Simulation summary

According to r2SCAN, an Ag-for-Zn substitution (Ag_Zn) (site 6 of 6) in zinc monoxide (No. 156) (Ag doping level: 5.56%) has a lattice constant a of 3.245 Å, a lattice constant c of 15.77 Å, a mean distance from the doped site to its 4 nearest neighbours of 2.216 Å and a change in volume per atom of 1.549 %.
As measured, CaIrO3 (Pnma) has a = 5.593, b = 7.677, c = 5.35 Å (295 K, synchrotron powder XRD, on the paper's own axes). At the r2SCAN level, perovskite calcium iridate shows a lattice constant a of 5.634 Å, a lattice constant b of 7.641 Å, a lattice constant c of 5.289 Å, a density of 8.176 g/cm³, a mean distance to the nearest neighbour of 2.063 Å and a shortest distance between two atoms of 2.007 Å.
According to r2SCAN, W substituting for V in corundum-type V2O3 (R-3c) (1 in 16) (remark: doubtful) has a lattice constant a of 4.940 Å, a lattice constant c of 14.20 Å, a mean distance from the doped site to its 6 nearest neighbours of 2.053 Å and a change in volume per atom of -0.038 %.
At the r2SCAN level, a S-for-Se substitution (S_Se) (next to 1 Mg and 3 Sc) in MgYSc4Se8 (No. 160) (substitution level 1/16) shows a lattice constant a of 7.937 Å, a lattice constant c of 19.73 Å, a mean distance from the doped site to its 4 nearest neighbours of 2.592 Å and a change in volume per atom of -0.856 %.
At the r2SCAN level, a Pb-for-Bi substitution (Pb_Bi) in TlCu2BiCl6 (No. 148) (substitution level 1/4) shows a lattice constant a of 6.949 Å, a lattice constant c of 21.41 Å, a mean distance from the doped site to its 6 nearest neighbours of 2.864 Å and a change in volume per atom of 0.933 %.
According to r2SCAN, a Hg-for-Al substitution (Hg_Al) (next to 2 Al and 6 Cu) in Ca2Cu7Al3 (No. 10) (substitution level 1/6) has a lattice constant a of 5.268 Å, a lattice constant b of 4.091 Å, a lattice constant c of 8.906 Å, a mean distance from the doped site to its 8 nearest neighbours of 2.709 Å and a change in volume per atom of 1.747 %.
At the PBEsol level, Fe7Ga3 (P-1) shows a lattice constant a of 3.636 Å, a lattice constant b of 5.099 Å and a lattice constant c of 6.755 Å.
According to r2SCAN, Hf3Zr2N4 (No. 12) has a lattice constant a of 10.62 Å, a lattice constant b of 3.205 Å, a lattice constant c of 7.938 Å, a density of 10.89 g/cm³, a mean distance to the nearest neighbour of 2.231 Å and a β of the conventional cell of 119.2 °.
At the r2SCAN level, a P-for-S substitution (P_S) in Cd3STe2 (No. 156) (substitution level 1/4) shows a lattice constant a of 4.434 Å, a lattice constant c of 11.14 Å, a mean distance from the doped site to its 4 nearest neighbours of 2.526 Å and a change in volume per atom of -0.477 %.
Measurements on Ba3CoTa2O9 (P-3m1) find a = 5.775, c = 7.091 Å (hexagonal (trigonal) triple perovskite, 300 K, powder XRD). At the PBEsol level, 1:2 ordered perovskite barium cobalt tantalate shows a lattice constant a of 5.723 Å and a lattice constant c of 7.044 Å.
At the r2SCAN level, AgSbSe (Pnma) shows a lattice constant a of 12.84 Å, a lattice constant b of 4.332 Å, a lattice constant c of 6.363 Å, a density of 5.792 g/cm³, a mean distance to the nearest neighbour of 2.596 Å and a mean distance from Sb to its 4 nearest neighbours of 2.787 Å.
According to r2SCAN, an In-for-Ni substitution (In_Ni) in B20 nickel monosilicide (substitution level 1/16) has a lattice constant a of 4.618 Å, a mean distance from the doped site to its 7 nearest neighbours of 2.736 Å and a change in volume per atom of 8.120 %.
When SrI2 (Pbca) is measured, a = 7.896, b = 15.268, c = 8.251 Å (diffraction, on the paper's own axes). According to HSE06, strontium diiodide (No. 61) has a lattice constant a of 8.003 Å, a lattice constant b of 15.60 Å and a lattice constant c of 8.267 Å.
According to r2SCAN, a Pd-for-Rh substitution (Pd_Rh) in ZrRh3B (No. 221) (substitution level 1/24) has a lattice constant a of 4.114 Å, a mean distance from the doped site to its 2 nearest neighbours of 2.072 Å and a change in volume per atom of 0.313 %.
At the r2SCAN level, Cu4ZnAl3 (No. 51) shows a lattice constant a of 8.406 Å, a lattice constant b of 5.586 Å and a lattice constant c of 4.369 Å.
At the r2SCAN level, a Ru-for-Rh substitution (Ru_Rh) in Ti2Rh (No. 139) (substitution level 1/9) shows a lattice constant a of 3.054 Å, a lattice constant c of 9.777 Å, a mean distance from the doped site to its 8 nearest neighbours of 2.658 Å and a change in volume per atom of -0.042 %.
According to PBEsol, Sr substituting for K in Rb4K2Fe2O5 (Cm) (1 in 4) has a lattice constant a of 6.901 Å, a lattice constant b of 11.33 Å, a lattice constant c of 6.844 Å, a mean distance from the doped site to its 4 nearest neighbours of 2.407 Å and a change in volume per atom of -1.145 %.
According to r2SCAN, a Zr-for-Hf substitution (Zr_Hf) in Hf2Ta2AlC3 (No. 194) (Zr doping level: 6.25%) has a lattice constant a of 3.191 Å, a lattice constant c of 24.43 Å, a mean distance from the doped site to its 6 nearest neighbours of 2.317 Å and a change in volume per atom of 0.160 %.
According to r2SCAN, In substituting for Ge in Be2Ge2PAs3 (C2) (25% In) has a lattice constant a of 12.18 Å, a lattice constant b of 5.368 Å, a lattice constant c of 5.377 Å, a mean distance from the doped site to its 4 nearest neighbours of 2.566 Å and a change in volume per atom of 2.926 %.
According to r2SCAN+D3(BJ), a Bi-for-Hf substitution (Bi_Hf) in HfSnPt2Se8 (No. 10) (substitution level 1/4) has a lattice constant a of 6.435 Å, a lattice constant b of 3.785 Å, a lattice constant c of 11.65 Å, a mean distance from the doped site to its 6 nearest neighbours of 2.848 Å and a change in volume per atom of -0.275 %.
According to r2SCAN, La3Pt3Ge (No. 2) has a lattice constant a of 4.254 Å, a lattice constant b of 5.963 Å, a lattice constant c of 14.34 Å, a density of 10.62 g/cm³, a mean distance to the nearest neighbour of 2.850 Å and a shortest distance between two atoms of 2.497 Å.
At the r2SCAN level, As substituting for N (next to 2 Ge) in Y2ZnGeN4 (Pm) (1 in 16) shows a lattice constant a of 5.404 Å, a lattice constant b of 3.519 Å, a lattice constant c of 6.769 Å, a mean distance from the doped site to its 2 nearest neighbours of 2.567 Å and a change in volume per atom of 2.638 %.
According to r2SCAN, Ba2Ca7 (No. 162) has a lattice constant a of 7.036 Å, a lattice constant c of 9.970 Å, a density of 2.157 g/cm³, a mean distance to the nearest neighbour of 3.961 Å and a shortest distance between two atoms of 3.910 Å.
According to r2SCAN, a Ru-for-Fe substitution (Ru_Fe) in spinel manganous ferrite (No. 227) (substitution level 1/8) (remark: doubtful) has a lattice constant a of 8.571 Å, a mean distance from the doped site to its 6 nearest neighbours of 2.015 Å and a change in volume per atom of -0.065 %.
According to r2SCAN, Sc substituting for Y in LaY2Ir7Cu2 (C2/m) (1 in 6) has a lattice constant a of 9.211 Å, a lattice constant b of 5.318 Å, a lattice constant c of 8.956 Å, a mean distance from the doped site to its 16 nearest neighbours of 3.135 Å and a change in volume per atom of -0.584 %.
According to PBEsol, a (110) film of La5AgZn4 (about 8 Å thick) has a lattice constant a of 5.255 Å, a lattice constant b of 18.38 Å, a mean distance to the nearest neighbour of 3.121 Å and a height between the outermost atoms of 5.228 Å.
At the r2SCAN+D3(BJ) level, Ga6TeSe5 (No. 156) shows a lattice constant a of 3.812 Å and a lattice constant c of 24.27 Å.
According to r2SCAN, an In-for-Zn substitution (In_Zn) in ordered BaMg0.75Zn0.25 (No. 123) (substitution level 1/4) has a lattice constant a of 4.260 Å, a lattice constant c of 17.68 Å, a mean distance from the doped site to its 8 nearest neighbours of 3.631 Å and a change in volume per atom of 1.008 %.
At the r2SCAN level, BeCd4Te5 (No. 82) shows a lattice constant a of 10.04 Å and a lattice constant c of 6.390 Å.
According to r2SCAN+D3(BJ), VSCl (C2/m) has a lattice constant a of 11.88 Å, a lattice constant b of 3.243 Å, a lattice constant c of 5.714 Å, a density of 3.596 g/cm³, a mean distance to the nearest neighbour of 2.335 Å and a β of the conventional cell of 96.41 °.
According to r2SCAN, a Na-for-Sr substitution (Na_Sr) in LiSr3IrO6 (No. 167) (substitution level 1/12) has a lattice constant a of 9.628 Å, a lattice constant c of 11.06 Å, a mean distance from the doped site to its 8 nearest neighbours of 2.645 Å and a change in volume per atom of -0.523 %.
According to PBEsol, Sn substituting for Al in TaFeIrAl (I-4m2) (1 in 8) has a lattice constant a of 4.309 Å, a lattice constant c of 6.110 Å, a mean distance from the doped site to its 8 nearest neighbours of 2.696 Å and a change in volume per atom of 1.478 %.